DFT results

| Compound | Space group | Case | Functional | Computed E_gap [eV] | lab value |
|---|---|---|---|---|---|
| BaSrCaWO6 | F-43m, no. 216 | - | DD-r2SCANH | 5.11 | - |
| Ni2In-type CaH2 | P63/mmc | started as P63/mmc | HSE12 | 1.82 | - |
| TeSe2 | C2, no. 5 | - | HSE06+D3(BJ) | 1.21 | - |
| ScIn3S6 | R3, no. 146 | - | M08-SO | 4.32 | - |
| ZrCoNiZn | F-43m | +1% uniaxial strain along [111], other dimensions held | r2SCAN meta-GGA | 0.00 | - |
| TiRuAl2 | F-43m, no. 216 | +2.4% biaxial strain in the (001) plane, other dimensions held | HSE06 hybrid DFT | 0.76 | - |
| ordered Cd0.4Zn0.6Se0.6Te0.4 | R3m, no. 160 | - | vdW-DF3-opt2 | 0.00 | - |
| GaPO4 | I-4, no. 82 | +0.5% uniaxial strain along [110] | DFT (PBEsol) | 4.85 | unstrained GaPO4 (P3121): band gap = 7.1 eV |
| ordered Ba0.5Sr0.5NbO3 | Fm-3m, no. 225 | at 5 GPa | TM | 0.00 | - |
| Ba3Ga2O6 | I4/mmm, no. 139 | on the lattice of Ba3In2O6 | HSE06 hybrid DFT | 1.93 | - |
| Cd3Pb2STe4 | R3m, no. 160 | - | DFT-LDA | 0.40 | - |
| Mg3MoP4 | Pmn21 | +1% uniaxial strain along [100], other dimensions held | optB86b-vdW | 0.70 | - |
| Sn2ZrS3Te3 | P3m1 | - | HSE06 hybrid DFT | 0.00 | - |
| ordered Cs0.5Rb0.5AuF4 | Imm2, no. 44 | - | BEEF-vdW | 2.37 | - |
| ZnGa2Se4 | I-42m, no. 121 | on the lattice of ZnIn2Se4 | MGGAC | 1.74 | unstrained ZnGa2Se4 (defective stannite, I-42m): band gap = 2.44 eV (single crystal, 0 K, temperature-dependent optical absorption) |
| L21 NbFe2Al | - | +1% biaxial strain in the (110) plane | HSE06 hybrid DFT | 1.02 | - |
| ordered In0.25Ga0.5Al0.25Sb | Amm2, no. 38 | -3% biaxial strain in the (100) plane, other dimensions held | HSE06 hybrid DFT | 0.86 | - |
| KSc2FeO6 | R-3, no. 148 | on the lattice of KLa2FeO6 | HSE06 hybrid DFT | 1.71 | - |
| YNiB2 | Amm2 | on the lattice of YNiC2 | vdW-DF3-opt1 | 0.00 | - |
| CaMoO4 | Cmcm, no. 63 | - | HSE06 hybrid DFT | 5.22 | CaMoO4 (I41/a): band gap = 4.76 eV (single crystal, optical absorption edge) |
| ordered Ba0.5Sr0.5Ga2O4 | P-31m, no. 162 | - | HSE06 hybrid DFT | 4.60 | - |
| Sn4SSeTe2 | R3m | +1.2% biaxial strain in the (11-20) plane | revPBE0 | 1.01 | - |
| MgRh2PtB | P4/mmm, no. 123 | - | DFT (PBEsol) | 0.00 | - |
| ordered Ge0.25Si0.75 | P-6m2, no. 187 | -2% biaxial strain in the (0001) plane | SOGGA11-X | 2.64 | - |